| crystal | space group | system | method | remark | result | experiment |
|---|---|---|---|---|---|---|
| hexagonal RhNi₃ intermetallic | P6₃/mmc, No. 194 | (0001) facet, d_slab = 8.2 Å | v2-sregTM | - | near-EF spin polarization -67.57 %; largest atomic spin magnetic moment 0.930 μB | - |
| tetragonal ErAgTe₂ (erbium silver telluride) | P4̄2₁m, No. 113 | (001) facet, d_slab = 9.4 Å | DFT-PBEsol | - | surface energy 0.3 J/m^2 | - |
| hexagonal CaCu₂Ge (calcium copper germanide) | P6₃/mmc, No. 194 | - | rev-vdW-DF2 | - | near-Fermi-level density of states (DOS, window half-width ≈ 0.4 eV) 0.369 states/eV per atom | - |
| tetragonal TiV₅Pt₂ intermetallic | P4̄m2, No. 115 | - | DFT-r2SCAN | - | E_f -0.5 eV per atom | - |
| Ti₂NbCo intermetallic | - | slab cut parallel to the (110) plane, ca. 8 Å thick, in the ordered crystal's own setting, outermost Co sites occupied by Ni | DFT-PBEsol | - | WF 4.2 eV | - |
| InAlSe2 | R3m | - | PET-OMat-S (machine-learned potential) | - | min. optical phonon freq. at Γ (imag. as negative) 41.75 cm-1 | - |
| triclinic In₆Te₃SeS₄ | P1, No. 1 | - | DFT (LDA) | doubtful: it includes the strain energy of another functional's geometry | E_f -0.5 eV per atom | - |
| rhombohedral LaFeO3 | R-3c | - | DFT-PBEsol | doubtful | E_f -2.5 eV per atom | LaFeO3 (Pnma): formation enthalpy = -1374 kJ/mol (298 K) |
| tetragonal Sc₅Ag₄In intermetallic | P4/mmm, No. 123 | V_Ag⁰ center (site 2 of 2), supercell of 40 atoms | DFT-PBEsol | - | near-Fermi-level density of states (DOS, window half-width ≈ 0.4 eV) 1.007 states/eV per atom | - |
| hexagonal AgAuAl₂O₄ (silver gold aluminum oxide) | P6̄m2, No. 187 | Ge_Al center, on 1 of 8 sublattice sites | DFT-HSE06 | - | substitutional energy 5.1 eV | - |
| BaTiO3 | P21/m | - | PET-OMat-S (machine-learned potential) | - | mean atomic volume 20 Å3/atom | BaTiO3 (R3m): volume = 12.83 Å³/atom (diffraction) |
| CdHg2SeO6 | P-1 | (001) surface, 13.9 Å film | DFT-PBEsol | - | E_vac − E_VBM 7.4 eV | - |
| orthorhombic Hf₆Fe₅Ni intermetallic | Immm, No. 71 | (001) facet, d_slab = 6.6 Å | DFT-r2SCAN | - | near-Fermi-level density of states (DOS, window half-width ≈ 0.2 eV) 0.767 states/eV per atom; near-EF spin polarization -36.05 %; largest atomic spin magnetic moment 2.357 μB | - |
| trigonal Mg₃AuAg₂ intermetallic | P3̄m1, No. 164 | Ag_Au⁰ center, supercell of 36 atoms | HISS | doubtful | near-Fermi-level density of states (DOS, window half-width ≈ 0.4 eV) 0.225 states/eV per atom | - |
| monoclinic PtAu₂Cu₃ intermetallic | C2/m, No. 12 | Cu_Pt⁰ center, 36-atom simulation cell, with respect to the elemental phases | DFT-r2SCAN | - | formation enthalpy 0.4 eV | - |
| BaAuIn2Si | I4mm | neutral Ba vacancy, 25-atom cell | DFT-r2SCAN | - | average outward displacement of the defect's nearest neighbors -0.037 Å; maximum change in position of a host atom 0.107 Å | - |
| rhombohedral Pb₄S₃Se | R3̄m, No. 166 | Se_S⁰ center (site 2 of 2), 32-atom simulation cell, with respect to the elemental phases | DFT (LDA) | doubtful: it includes the strain energy of another functional's geometry | formation enthalpy 0.1 eV | - |
| orthorhombic CaAg₂Sn intermetallic | Pmmn, No. 59 | Sr_Ca center, on 1 of 8 sublattice sites | DFT-PBEsol | - | near-Fermi-level density of states (DOS, window half-width ≈ 0.4 eV) 0.264 states/eV per atom | - |
| InAl5As6 | R3 | neutral In interstitial, 24-atom cell, from the pure elements | DFT-PBEsol | - | formation enthalpy 3.0 eV | - |
| Hf2Ti2Al3 | Cmmm | Sc substituting for Hf, 1 in 8 | MACE-MPA-0 (machine-learned potential) | - | substitutional energy 0.1 eV | - |
| monoclinic In₂Al₂N₃As | Pm, No. 6 | V_Al⁰ center (site 3 of 4), 32-atom simulation cell, with respect to the elemental phases | DFT-HSE06 | doubtful: it includes the strain energy of another functional's geometry | formation enthalpy 5.9 eV | - |
| tetragonal Ti₄WRu₃ intermetallic | P4/mmm, No. 123 | (110) facet, d_slab = 6.5 Å | DFT-r2SCAN | - | surface energy 2.9 J/m^2 | - |
| Ti3Pd4Al | Pmma | - | DFT-PBEsol | - | near-Fermi-level density of states (DOS, window half-width ≈ 0.4 eV) 0.994 states/eV per atom; near-EF spin polarization 2.77 %; largest atomic spin magnetic moment 0.354 μB | - |
| orthorhombic LaFePtB₂ (lanthanum iron platinum boride) | F222, No. 22 | - | DFT-PBEsol | doubtful: it relaxed to a cell whose proportions differ from the given one's by over 8% | compression modulus 139 GPa | - |
| orthorhombic PdPtNi₆B₄ (palladium platinum nickel boride) | Amm2, No. 38 | - | DFT-r2SCAN | - | mean bond length at the Pt site for 15-fold coordination 2.541 Å | - |
| Zr4H3F | I-42m | - | DFT-r2SCAN | - | calculated energy gap 0.0 eV | - |
| monoclinic Ca₂W₂N₅ (calcium tungsten nitride) | C2/m, No. 12 | (001) facet, d_slab = 22.8 Å | DFT-r2SCAN | - | WF 2.8 eV | - |
| Ti2GeSi3 | Pmm2 | - | r²SCAN+D3(BJ)+SOC | - | E_f -0.4 eV per atom | - |
| orthorhombic caesium lead chloride | Pnma, No. 62 | V_Cl⁰ center (site 2 of 2), 40-atom simulation cell, with respect to the elemental phases | DFT-r2SCAN | doubtful | formation enthalpy 3.6 eV | - |
| orthorhombic Fe₂P (diiron phosphide) | Pnma, No. 62 | (100) facet, d_slab = 11.0 Å | DFT-r2SCAN | - | magnetic moment 1.1 μB/atom | - |
| SbP5 | P21/m | (001) surface, 5.4 Å film | DFT-r2SCAN | - | calculated energy gap 0.7 eV | - |
| triclinic TaNb₃Sn₂O₁₂ (tantalum niobium tin oxide) | P1, No. 1 | - | DFT-HSE06 | - | mean bond length at the Nb site for 6-fold coordination 2.006 Å | - |